With MACE-MPA-0 (machine-learned potential), we obtain for MoO$_6$Ta$_2$ [P-31m] a volume of 12.3 Å^3/atom. Calculations on famatinite Cu$_3$S$_4$Sb [I-42m] (ε_[001] = -0.5%, uniaxial) with r2SCAN meta-GGA yield a volume of 19.3 Å^3/atom. In experiments on unstrained Cu3S4Sb (I-42m), the volume is 19.55 Å³/atom (diffraction). Calculations on Cu$_2$HgS$_2$SeSiTe [P1] ((001) plane strained biaxially by -1.5%) with HSE06 hybrid DFT yield a volume of 22.1 Å^3/atom. With HSE06 hybrid DFT, we obtain for AsBiLa$_2$ [P4/mmm] a volume of 32.9 Å^3/atom. Calculations on Cd5SnS5Te [P3m1] with r2SCAN meta-GGA yield a volume of 22.6 Å^3/atom. Calculations on GaSiTa$_2$ [P6$_3$/mmc] with DFT (PBEsol) yield a volume of 17.2 Å^3/atom. Calculations on Cd$_2$Hg$_2$MgTe$_5$ [C2/m] (at 2 GPa) with DFT (PBEsol) yield a volume of 26.1 Å^3/atom. With revTPSS, we obtain for AsFe$_3$ [Pm-3m] a volume of 12.1 Å^3/atom. With MACE-MPA-0 (machine-learned potential), we obtain for MnPt7Si2 [I4/mmm] a volume of 15.5 Å^3/atom. Calculations on MoPt$_3$Si$_2$ [P4/mmm] with optB88-vdW yield a volume of 15.1 Å^3/atom. Calculations on Cu$_2$LuO$_4$ [I4$_1$/a] (ε_[001] = -1%, uniaxial) with SevenNet-l3i5 (machine-learned potential) yield a volume of 10.7 Å^3/atom. With optB88-vdW, we obtain for La$_2$MgTe$_4$ [R-3m] a volume of 35.8 Å^3/atom. Calculations on Co$_2$WZn [P4/mmm] ((001) plane strained biaxially by -1.6%) with rMS-RPBEl yield a volume of 12.1 Å^3/atom. With SevenNet-0 (machine-learned potential), we obtain for ordered Hf$_{0.5}$Ti$_{0.5}$O$_2$ [P4/nmm] a volume of 10.1 Å^3/atom. Calculations on CdGeMg$_2$O$_4$ [Cm] with rev-vdW-DF2 yield a volume of 12.8 Å^3/atom. With r2SCAN meta-GGA, we obtain for Ag$_8$In$_3$Sn [R3m] (ε_[0001] = +1%, uniaxial) a volume of 20.2 Å^3/atom.